r2SCAN+D3(BJ)-ATM predicts that a Sb-for-S substitution (site 3 of 4) in ZnCd<sub>6</sub>S<sub>4</sub>Se<sub>3</sub> (space group No. 160) (1 in 12) has a calculated width of the largest electronic gap close to E<sub>F</sub> of 0.530 eV and a calculated occupied-unoccupied gap of 0.000 eV.
Experiment gives undoped GdBiO3 (fluorite-type cubic, Fm-3m) a band gap of 2.25 eV (powder, UV-Vis diffuse reflectance). HSE06 hybrid DFT gives a neutral O vacancy (site 2 of 4) in GdBiO3 (space group Cm) (30-atom cell) a calculated width of the largest electronic gap close to E<sub>F</sub> of 2.117 eV, a calculated occupied-unoccupied gap of 1.516 eV, a net spin magnetic moment per cell of 42 Bohr magnetons and a largest single-site spin moment (m<sub>max</sub>) of 6.918 Bohr magnetons.
DFT (PBEsol) gives a Ta-for-vanadium substitution in VZr<sub>2</sub>NaF<sub>11</sub> (space group No. 12) (1 in 4) a calculated width of the largest electronic gap close to E<sub>F</sub> of 0.516 eV and a calculated occupied-unoccupied gap of 0.233 eV.
Experiment gives undoped Cu2MgSiS4 (Pmn21) a band gap of 3.2 eV (powder, UV/Vis/NIR diffuse reflectance). DD-PBE0 gives a Lu-for-Mg substitution in Cu<sub>2</sub>MgSiS<sub>4</sub> (space group No. 31) (1 in 4) a calculated width of the largest electronic gap close to E<sub>F</sub> of 2.293 eV, a calculated occupied-unoccupied gap of 0.517 eV, a net spin magnetic moment per cell of 0.993 Bohr magnetons and a largest single-site spin moment (m<sub>max</sub>) of 0.251 Bohr magnetons.
r2SCAN0 gives pseudowollastonite-type strontium metasilicate a calculated width of the largest electronic gap close to E<sub>F</sub> of 7.545 eV and a calculated occupied-unoccupied gap of 7.545 eV.
HSE06 hybrid DFT predicts that a S-for-As substitution in In<sub>2</sub>Cs<sub>2</sub>As<sub>2</sub>O (space group No. 12) (1 in 8) has a calculated width of the largest electronic gap close to E<sub>F</sub> of 1.383 eV and a calculated occupied-unoccupied gap of 0.000 eV.
HISS predicts that RaSnF6 (space group R-3) has a calculated width of the largest electronic gap close to E<sub>F</sub> of 8.845 eV and a calculated occupied-unoccupied gap of 8.845 eV.
optB86b-vdW gives AgKC<sub>2</sub> (space group No. 123) a calculated width of the largest electronic gap close to E<sub>F</sub> of 2.354 eV and a calculated occupied-unoccupied gap of 2.354 eV.
Experiment gives undoped CdCu2SiS4 (orthorhombic, Pmn21) a band gap of 2.45 eV. HSE06 hybrid DFT gives a vanadium-for-Si substitution in wurtz-stannite CdCu<sub>2</sub>SiS<sub>4</sub> (1 in 4) (remark: doubtful) a calculated width of the largest electronic gap close to E<sub>F</sub> of 1.273 eV.
r2SCAN+D3(BJ) predicts that a neutral H interstitial in RbH<sub>4</sub>VO<sub>2</sub>F<sub>4</sub> (space group No. 15) (24-atom cell) has a calculated width of the largest electronic gap close to E<sub>F</sub> of 3.864 eV and a calculated occupied-unoccupied gap of 0.000 eV.
r2SCAN+SOC predicts that KBPO4F (space group Cc) has a calculated width of the largest electronic gap close to E<sub>F</sub> of 6.925 eV and a calculated occupied-unoccupied gap of 6.925 eV.
HSE06 hybrid DFT predicts that a Cl-for-O substitution (next to 1 Hf and 2 Sn) in Sn<sub>2</sub>HfGeO<sub>8</sub> (space group No. 115) (1 in 16) has a calculated width of the largest electronic gap close to E<sub>F</sub> of 2.420 eV and a calculated occupied-unoccupied gap of 0.000 eV.
optB88-vdW gives Al<sub>4</sub>Ga<sub>4</sub>ON<sub>7</sub> (space group No. 8) (close pair) a calculated width of the largest electronic gap close to E<sub>F</sub> of 1.997 eV and a calculated occupied-unoccupied gap of 0.000 eV.
Experimentally, InSb (zincblende, F-43m) has a band gap of 0.18 eV (298 K). HSE06 hybrid DFT predicts that wurtzite InSb (space group P63mc) has a calculated width of the largest electronic gap close to E<sub>F</sub> of 0.349 eV and a calculated occupied-unoccupied gap of 0.349 eV.
r2SCAN meta-GGA predicts that lithium yttrium tungstate (LiYW<sub>2</sub>O<sub>8</sub>) (space group No. 13) has a calculated width of the largest electronic gap close to E<sub>F</sub> of 4.049 eV and a calculated occupied-unoccupied gap of 4.049 eV.
Measurements on undoped YVO4 (I41/amd) find a band gap of 3.7 eV (phosphor host, Eu activated). r2SCAN meta-GGA predicts that Te substituting for Y in scheelite-type YVO4 (space group I41/a) (1 in 4) (remark: doubtful) has a calculated width of the largest electronic gap close to E<sub>F</sub> of 1.943 eV.
HSE06 hybrid DFT gives a neutral Cd vacancy defect (next to 2 S and 2 Se) in Cd<sub>3</sub>MgS<sub>3</sub>Se (space group No. 8) (48-atom cell) a calculated width of the largest electronic gap close to E<sub>F</sub> of 1.533 eV, a net spin magnetic moment per cell of 2 Bohr magnetons and a largest single-site spin moment (m<sub>max</sub>) of 0.364 Bohr magnetons.
HSE06 hybrid DFT gives a neutral In vacancy (site 3 of 4) in In2GaAlSb4 (space group Pm) (32-atom cell) a calculated width of the largest electronic gap close to E<sub>F</sub> of 0.370 eV and a calculated occupied-unoccupied gap of 0.000 eV.
PBE0 predicts that a neutral Cd-on-Zn antisite defect in ZnCd<sub>3</sub>STe<sub>3</sub> (space group No. 160) (32-atom cell) has a calculated width of the largest electronic gap close to E<sub>F</sub> of 1.783 eV and a calculated occupied-unoccupied gap of 1.783 eV.
DD-r2SCANH predicts that a Cs-for-K substitution (site 2 of 3) in Au<sub>2</sub>K<sub>3</sub>RbP<sub>2</sub> (space group No. 6) (1 in 12) has a calculated width of the largest electronic gap close to E<sub>F</sub> of 1.935 eV and a calculated occupied-unoccupied gap of 1.935 eV.
HSE06 hybrid DFT gives a Ba-for-Ac substitution in AcLi<sub>2</sub>BS<sub>4</sub> (space group No. 121) (1 in 4) a calculated width of the largest electronic gap close to E<sub>F</sub> of 2.969 eV and a calculated occupied-unoccupied gap of 0.000 eV.
DFT (PBEsol) gives Al substituting for Cd (site 4 of 5) in Cd5S2Se3 (space group Cm) (1 in 15) (remark: doubtful: the moment doesn't fit the electron count, so bands are partly filled on this k-mesh) a calculated width of the largest electronic gap close to E<sub>F</sub> of 0.338 eV and a calculated occupied-unoccupied gap of 0.000 eV.
HSE06 hybrid DFT gives Al<sub>2</sub>Ga<sub>4</sub>AsSb<sub>5</sub> (space group No. 1) a calculated width of the largest electronic gap close to E<sub>F</sub> of 0.602 eV and a calculated occupied-unoccupied gap of 0.602 eV.
Experiment gives GaAlO3 (alloy, R-3c) a band gap of 6.45 eV (film, XPS energy-loss onset). r2SCAN+rVV10 predicts that GaAlO3 (space group Cm) has a calculated width of the largest electronic gap close to E<sub>F</sub> of 3.729 eV and a calculated occupied-unoccupied gap of 3.729 eV.